Computed values

- ordered In0.5Ga0.5Se [R3m, rhombohedral], -0.8% (0001) biaxial strain: PBEsol+D3(BJ) average volume per atom 25 Å³ per atom
- TiSnSe [P3m1, trigonal]: DFT-PBEsol average volume per atom 20 Å³ per atom
- antimony telluride [R-3m, rhombohedral]: r2SCAN+D4 average volume per atom 33 Å³ per atom; vs experiment: volume 31.24 Å³/atom (diffraction)
- wurtzite CdO [P63mc], -2% biaxial strain in the (11-20) plane: DFT-PBEsol average volume per atom 16 Å³ per atom; vs experiment: unstrained CdO (Fm-3m): volume 12.95 Å³/atom (diffraction)
- yttrium scandate [P3m1, trigonal]: DFT-PBEsol average volume per atom 12 Å³ per atom
- SiGe [R-3m], -2% biaxial strain in the (0001) plane: SevenNet-l3i5 (machine-learned potential) average volume per atom 21 Å³ per atom
- NbMo2WS8 [P-6m2]: DFT (LDA) average volume per atom 17 Å³ per atom
- Zr5C2N3 [C2/m], -0.75% uniaxial strain along [100]: DFT-r2SCAN average volume per atom 12 Å³ per atom
- ordered Al0.25Ga0.75As [Cm, monoclinic]: GFN1-xTB (tight binding) average volume per atom 23 Å³ per atom
- FePdCo2 [I4/mmm, tetragonal]: DFT-r2SCAN average volume per atom 12 Å³ per atom
- InTe [C2/m]: SevenNet-0+D3(BJ) (machine-learned potential) (remark: doubtful: it relaxed to a cell whose proportions differ from the given one's by over 8%) average volume per atom 29 Å³ per atom; vs experiment: InTe (Fm-3m): volume 29.22 Å³/atom (diffraction)
- HfNb2Mo3N6 [P3m1, trigonal], +1.5% [1-100] uniaxial strain: PET-MAD-S 1.6 (machine-learned potential) average volume per atom 11 Å³ per atom
- HfMnSi2 [Pmn21]: PET-OMat-S (machine-learned potential) average volume per atom 14 Å³ per atom
- DyMnSi [Pnma]: DFT-PBE average volume per atom 18 Å³ per atom
- ordered Ge0.75Si0.25O2 [R-3, rhombohedral], -3% (10-10) biaxial strain: DFT (LDA) average volume per atom 8 Å³ per atom
- MnCu4In [P63mc, hexagonal]: DFT-PBE average volume per atom 14 Å³ per atom
- RuNiSi4 [R-3m], at 8 GPa: SCAN average volume per atom 13 Å³ per atom
- LaAgV2O6 [P4/mmm, tetragonal], pressurized to 8 GPa: PET-OMat-S (machine-learned potential) average volume per atom 11 Å³ per atom
- ordered ZnS0.5Se0.5 [P3m1, trigonal]: Stillinger-Weber (force field) average volume per atom 21 Å³ per atom
- magnesium silicon nitride [P3m1, trigonal]: DFT-PBE average volume per atom 11 Å³ per atom
- ThP2C [R-3m, rhombohedral]: MACE-MPA-0 (machine-learned potential) average volume per atom 17 Å³ per atom
- Sb2Fe2Al2O9 [Pbam, orthorhombic]: PBE+U average volume per atom 13 Å³ per atom
- SrSnNbTiO6 [F-43m, cubic]: CHGNet 0.3.0 (machine-learned potential) average volume per atom 13 Å³ per atom
- SrPdO2 [P4/mmm, tetragonal], +2% (100) biaxial strain: DFT-PBEsol average volume per atom 14 Å³ per atom
- ordered MoSe1.25S0.75 [Cm, monoclinic], +1% [010] uniaxial strain: GFN1-xTB (tight binding) average volume per atom 19 Å³ per atom
- NaCl-type sodium bromide, +3% [001] uniaxial strain: r2SCAN+rVV10 average volume per atom 26 Å³ per atom; vs experiment: unstrained NaBr (Fm-3m): volume 26.65 Å³/atom (305 K, diffraction)
- beta-MoSi2 [P6222]: DFT-PBE average volume per atom 14 Å³ per atom; vs experiment: MoSi2 (I4/mmm): volume 13.42 Å³/atom (diffraction)
- CoRhAl [P3m1, trigonal]: DFT-PBEsol average volume per atom 13 Å³ per atom
- Ru5Ir3Ag2 [Cmmm, orthorhombic]: PET-OMat-S (machine-learned potential) average volume per atom 15 Å³ per atom
- strontium stannate [P4/mbm, tetragonal]: PET-MAD-S 1.6 (machine-learned potential) average volume per atom 13 Å³ per atom; vs experiment: SrSnO3 (Pnma): volume 13.07 Å³/atom (diffraction)
- hexagonal lanthanum bromide [P63/m, hexagonal]: DFT-PBEsol average volume per atom 30 Å³ per atom; vs experiment: volume 30.98 Å³/atom (diffraction)
- WMoO6 [Pm]: rev-vdW-DF2 average volume per atom 13 Å³ per atom